First-principles data

Within PET-OMAD-S (machine-learned potential), In8PAs7 in Pm, No. 6 is found to have a Debye temperature (elastic) of 240.8 K.

Within DFT (PBE), InAlB2N4 in Pm, No. 6 is found to have a Debye temperature (elastic) of 622.9 K.

ZnSiN2 in R-3m was studied in PBE+D3(BJ), where its Debye temperature (elastic) equals 814.1 K.

Ga3In2P5 in R3m was studied in PET-OMAD-S (machine-learned potential), where its Debye temperature (elastic) equals 335.4 K.

Within SevenNet-l3i5 (machine-learned potential), Sn2ZrTiO6 in R3m, No. 160 is found to have a Debye temperature (elastic) of 330.5 K.

Within DFT-LDA, Co in Fm-3m is found to have a Debye temperature (elastic) of 551.8 K. Measurements on it find a Debye temperature of 410 K (cubic).

LaScSi2O7 in C2 was studied in DFT (PBE), where its Debye temperature (elastic) equals 522.7 K.

SnGe5N8 in Pm, No. 6 was studied in PET-OMat-S (machine-learned potential), where its Debye temperature (elastic) equals 505.3 K.

Within DFT (PBEsol), Sc2InAlN4 in R-3m, No. 166 is found to have a Debye temperature (elastic) of 708.0 K.

Within DFT (PBEsol), cubic Mn3Ga in Fm-3m, No. 225 (remark: not the ground state) is found to have a Debye temperature (elastic) of 468.6 K.

Within PET-OMat-S (machine-learned potential), Si7Ge3Sn4 in Imm2 is found to have a Debye temperature (elastic) of 333.2 K.

Within DFT (PBEsol), HfTaC2 in P4/mmm, No. 123 is found to have a Debye temperature (elastic) of 577.6 K.

Within PET-OMat-S (machine-learned potential), In3Al3N4P2 in Cm, No. 8 is found to have a Debye temperature (elastic) of 394.1 K.

Within PET-OMat-S+D3(BJ) (machine-learned potential), Al5B2P7 in Imm2, No. 44 is found to have a Debye temperature (elastic) of 618.6 K.

alpha-Fe was studied in DFT (PBE), where its Debye temperature (elastic) equals 467.2 K. Measurements on it find a Debye temperature of 470 K (compiled low-temperature limit).

Within DFT-LDA, LaSc2S4I in P4/mmm is found to have a Debye temperature (elastic) of 226.5 K.

Within DFT (PBEsol), CaIn2Te4 in I-4, No. 82 is found to have a Debye temperature (elastic) of 111.0 K.

Within DFT-LDA, hexagonal-diamond Ge in P63/mmc (remark: doubtful) is found to have a Debye temperature (elastic) of 359.6 K. When Ge (Fd-3m) is measured, the Debye temperature is 360 K (approximate value).

Within DFT (PBEsol), MgSeO4 in Cmcm, No. 63 is found to have a Debye temperature (elastic) of 477.7 K.

B4PAsSb2 in Cm, No. 8 was studied in PET-OMAD-S (machine-learned potential), where its Debye temperature (elastic) equals 544.5 K.

Within DFT (PBE), Al2PAs in P3m1, No. 156 is found to have a Debye temperature (elastic) of 446.7 K.

Within GFN1-xTB (tight binding), Al5P4As in Cm, No. 8 is found to have a Debye temperature (elastic) of 448.6 K.

HfTiN2 in Pmmn, No. 59 was studied in r2SCAN meta-GGA, where its Debye temperature (elastic) equals 595.4 K.

Ti2Zn in I4/mmm, No. 139 (using the Hf2Zn cell parameters) was studied in DFT (PBE), where its Debye temperature (elastic) equals 337.9 K.